Computed values

Compound  Space group  Case  Method  Atomic volume [Å³/atom]  lab value
monoclinic silicon monophosphide  C2/m  +3% uniaxial strain along [010]  r2SCAN+D3(BJ)  20.6  unstrained SiP (Cmc21): volume 20.64 Å³/atom (293 K, diffraction)
tetragonal RhPtIrAl3  P4mm  -  PET-OMAD-S (machine-learned potential)  13.6  -
tetragonal CsCo2P2  I4/mmm  -0.8% uniaxial strain along [001]  PET-OMat-S (machine-learned potential)  20.1  -
orthorhombic potassium metaniobate  Amm2  -  r2SCAN+D3(BJ)  12.9  volume 12.94 Å³/atom (diffraction)